First-principles data

full-Heusler Co2FeAl(110) by the study of adsorption in BEEF-vdW (on RPBE's structures) → BEEF-vdW error estimate for E_ads(H) 0.08 eV, BEEF-vdW error estimate for E_ads(S) 0.16 eV, BEEF-vdW ensemble uncertainty in the adsorption energy difference between H and S 0.14 eV
Te2O5(100) [P21, no. 4] by r2SCAN+rVV10 → surface energy 0.92 J/m2
LiCuP [C2/m, no. 12] by r²SCAN → modulus of elasticity in shear 37 GPa, elastic modulus 95 GPa
alpha-SnSe by r2SCAN+rVV10 → calculated direct band gap 1.13 eV, calculated energy gap including spin-orbit interaction 0.84 eV; vs experiment: smallest direct gap 1.3 eV, band gap 0.83 eV (orthorhombic Pnma layered, 295 K, near-infrared absorption spectroscopy)
Cu2CdSnTe2S2 [C2] by r2SCAN+rVV10 → magnetization M 0.00 μ_B/atom
BaSr3Hf4O12(10-1) [Pm, no. 6] by r²SCAN → surface energy 1.27 J/m2
ZnBe2Te3 [Imm2, no. 44] by r²SCAN → magnetization M 0.00 μ_B/atom
Ca2GdO3 [P-3m1] by HSE06 (remark: the magnetic order is undecided) → largest local moment 7.00 μB, volume magnetization μ_0M 0.00 T, lowest energy among non-FM spin configurations, referenced to FM -28 meV per magnetic atom
Ba24Sr11CrO36 [Pm, no. 6] by r2SCAN0 (remark: the magnetic order is undecided) → magnetization M 0.06 μ_B/atom
CdZnTe2 [I-42d], (103) surface by r²SCAN → surface energy 0.42 J/m2
SrZrO3 [P63/mmc, no. 194] by HSE06 → calculated band gap 4.89 eV
InTa7O19 [P-6c2, no. 188] by HSE06 → smallest vertical energy difference, up to 5 eV, between the electron band and the next band near the conduction band edge in HSE06 0.00 eV
Ga15WSe40 [P1, no. 1] by r2SCAN+rVV10 → average volume per atom 25.6 Å³/atom
MgCdSe2 [P-4m2, no. 115], substitutional As impurity at the Se site (AsSe) by the study of a defect (r2SCAN+rVV10, against HSE06's band edges) → mid-gap defect formation energy in the most favourable chemical-potential limit 1.33 eV
beta-PtO2 [Pnnm, no. 58] by r²SCAN → magnetization M 0.00 μ_B/atom
GdPt2Sn [P63/mmc, no. 194] by r²SCAN → density ρ 13.50 g/cm^3, decomposition energy ΔE_d (compound minus competing phases) -25 meV/atom, cohesive energy of the solid 5.69 eV atom⁻¹, Fermi-level density of states 0.45 per eV per atom
NiGa5 [I4/mcm, no. 140] by PBEsol → modulus of elasticity in shear 48 GPa, elastic modulus 123 GPa
HgAl2Te4 [I-4, no. 82] by r²SCAN → average volume per atom 33.0 Å³/atom
TiPtSi [Pnma, no. 62] by r²SCAN → modulus of elasticity in shear 105 GPa, elastic modulus 268 GPa
Dy2FeCo2 [Immm, no. 71] by r²SCAN → average formation energy E_f for a vacancy set 1.70 eV
MnSeO3 [Pnma, no. 62] by r2SCANh → average volume per atom 12.2 Å³/atom; vs experiment: volume 12.33 Å³/atom (diffraction)
kesterite Ag2ZnSnTe4, neutral Zn vacancy defect (VZn), Zn-rich by r2SCAN+rVV10 → energy of formation 1.56 eV
CaGe3S4 [Pm, no. 6] by r2SCAN+rVV10 → E_b (hydrogenic acceptor) 10.0 meV, acceptor Bohr radius 24.0 Å, donor level depth E_C − E_D (hydrogenic model) 6.0 meV, effective Bohr radius of a hydrogenic donor 38.4 Å, static dielectric constant for point-charge screening 29.6
Ta4Nb5W2 [P-1] by r²SCAN → bulk modulus B 206 GPa
Nb6PtCu [Pm-3, no. 200] by r²SCAN → formation energy -0.21 eV atom⁻¹
Fe13Ge2 [P-1, no. 2] by r²SCAN → elongation of the equilibrium morphology 1.03, equilibrium morphology flatness 1.06, dominant facet family's share of the equilibrium crystal shape (ECS) area 14 %, area-weighted mean surface energy from the Wulff construction 2.18 J/m2, energy of formation of a 5 nm nanocrystal 0.159 eV atom⁻¹, sphericity of the Wulff shape 0.96
Ba4Cu [Cmce, no. 64] by optB86b-vdW → density ρ 4.04 g/cm^3, decomposition energy ΔE_d (compound minus competing phases) 48 meV/atom, Fermi-level density of states 1.31 per eV per atom
YNiAl5 [P4/mmm, no. 123] by r²SCAN → bulk modulus B 97 GPa
CaCd2Sb2 [P-3m1], (0001) surface, slab: large by the study of adsorption in HSE06+D4 (starting from r2SCAN's structures) → adsorption energy E_ads of CO calculated using HSE06 with the D4 dispersion correction -0.19 eV
Y4AsTe3 [R-3m, no. 166] by r2SCAN+rVV10 → density ρ 6.07 g/cm^3, decomposition energy ΔE_d (compound minus competing phases) 28 meV/atom, cohesive energy of the solid 5.15 eV atom⁻¹, Fermi-level density of states 0.43 per eV per atom
CuAsSe [Pbcn], As vacancy by the study of a defect in HSE06 (with r2SCAN's lattice and size correction) → deepest defect transition level measured from the nearer of the VBM and CBM (HSE06) 0.20 eV
Cu2CdSnSe2S2 [C2, no. 5] by r²SCAN → modulus of elasticity in shear 24 GPa, elastic modulus 64 GPa